First-principles data

r²SCAN predicts that Ta₃Ir₁₃P₂ (space group No. 123) has an average volume per atom of 14.7 Å³/atom.
r²SCAN gives Ta4O5 (space group Cmmm) an average volume per atom of 12.2 Å³/atom.
Experiment gives NdCuSe2 (P21/c) a volume of 22.06 Å³/atom (diffraction). r²SCAN predicts that NdCuSe₂ (space group No. 14) has an average volume per atom of 22.5 Å³/atom.
HSE gives Ra₄Bi₂O (space group No. 139) an average volume per atom of 40.8 Å³/atom.
When LaAs2 (Cc) is measured, the volume is 24.90 Å³/atom (295 K, diffraction). r²SCAN gives LaAs₂ (space group No. 2) an average volume per atom of 25.5 Å³/atom.
GGA-PBE predicts that SrLa2Pt2 (space group P4/mbm) has an average volume per atom of 28.0 Å³/atom.
As measured, AlI3 (P21/c) has a volume of 41.17 Å³/atom (diffraction). r2SCAN+D4 predicts that AlI3 (space group C2/m) has an average volume per atom of 41.8 Å³/atom.
GGA-PBE predicts that ScBO₃ (space group No. 167) has an average volume per atom of 7.8 Å³/atom.
r²SCAN gives Sc5Mg3Pt2Cd2 (space group F-43m) an average volume per atom of 21.7 Å³/atom.
HSE gives SrLaNbVO₆ (space group No. 7) an average volume per atom of 12.8 Å³/atom.
r²SCAN predicts that ErCl₃ (space group No. 167) has an average volume per atom of 27.6 Å³/atom.
r2SCAN+rVV10 gives RbTl₂NbO₄ (space group No. 44) an average volume per atom of 21.9 Å³/atom.
r²SCAN predicts that Fe₂CuSi (space group No. 216) has an average volume per atom of 11.5 Å³/atom.
r²SCAN gives Rb2HgPdF6 (space group Fm-3m) an average volume per atom of 17.3 Å³/atom.
r2SCAN+rVV10 predicts that K₂ThP₂ (space group No. 164) has an average volume per atom of 29.4 Å³/atom.
GGA-PBE gives CsSrCl₃ (space group No. 63) an average volume per atom of 35.8 Å³/atom.
r2SCAN+rVV10 predicts that KBe₂F₅ (space group No. 150) has an average volume per atom of 12.4 Å³/atom.
In experiments on PdSbTe (P213), the volume is 23.27 Å³/atom (diffraction). r²SCAN gives ullmannite-type PdSbTe an average volume per atom of 24.1 Å³/atom.
r²SCAN predicts that Hf₅CoIn₂ (space group No. 140) has an average volume per atom of 20.6 Å³/atom.
r²SCAN predicts that NiCoF4 (space group P21/c) has an average volume per atom of 10.3 Å³/atom.
r2SCAN+rVV10 gives ZnCo₄S₅ (space group No. 160) an average volume per atom of 18.1 Å³/atom.
In experiments on NiV2O6 (P-1), the volume is 10.88 Å³/atom (diffraction). r2SCAN+U predicts that NiV2O6 (space group P42/mnm) has an average volume per atom of 9.8 Å³/atom.
r²SCAN predicts that LiTlO₂ (space group No. 156) has an average volume per atom of 12.9 Å³/atom.
r²SCAN predicts that Ba₂(ClO₄)Cl₃ (space group No. 31) has an average volume per atom of 22.1 Å³/atom.
Experimentally, Mg3Rh (P63cm) has a volume of 18.62 Å³/atom (diffraction). GGA-PBEsol gives Mg₃Rh (space group No. 2) an average volume per atom of 17.8 Å³/atom.
r²SCAN gives CsCoS₂ (space group No. 122) an average volume per atom of 26.6 Å³/atom.
Experimentally, Hf2Pd (I4/mmm) has a volume of 19.48 Å³/atom (diffraction). GGA-PBE gives Hf₂Pd (space group No. 139) an average volume per atom of 19.6 Å³/atom.
r2SCAN+rVV10 predicts that ordered Cs₀.₅Na₀.₅LaO₂ (space group No. 11) has an average volume per atom of 18.8 Å³/atom.
r²SCAN gives Co₂NiB₃ (space group No. 11) an average volume per atom of 7.7 Å³/atom.
r2SCAN+U predicts that Cs4KCo2F12 (space group P4/mmm) has an average volume per atom of 19.0 Å³/atom.
Measurements on FeO2 (P1) find a volume of 14.21 Å³/atom (diffraction). r2SCAN+U predicts that FeO₂ (space group No. 122) has an average volume per atom of 14.7 Å³/atom.
r²SCAN predicts that Gd₂Co₂GeC (space group No. 71) has an average volume per atom of 17.1 Å³/atom.